compound & space group & case & method & theoretical energy gap [eV] & observed \\
\hline
YBe$_{2}$N$_{2}$Cl & No. 187 & biaxially strained by -0.8% in the (0001) plane & GLLB-SC & 2.5 & - \\
AgAu3S2 & C2/m & - & DFT (PBE) & 0.2 & - \\
NiCo$_{5}$Nb$_{2}$Ti$_{2}$ & No. 123 & - & DFT (PBE) & 0.0 & - \\
Au$_{6}$Cs$_{4}$S$_{5}$ & No. 157 & - & HSE06@PBE & 3.1 & - \\
ordered LiTa$_{0.5}$Nb$_{0.5}$O$_{3}$ & No. 146 & - & GW (G₀W₀@PBE) & 5.0 & - \\
δ-MoN & P63mc & +2.25% uniaxial strain along [0001], other dimensions held & DFT (PBE) & 0.0 & unstrained MoN (P63mc): band gap = 0 eV (a metal, no gap) \\
ZnTe (zinc telluride) & No. 181 & - & DFT (PBE) & 0.5 & ZnTe (phase not stated): band gap = 2.26 eV (300 K, direct; zincblende and wurtzite not distinguished) \\
AlGa$_{5}$N$_{6}$ & No. 146 & -0.8% axial strain in the [0001] direction & DFT (PBE) & 2.1 & - \\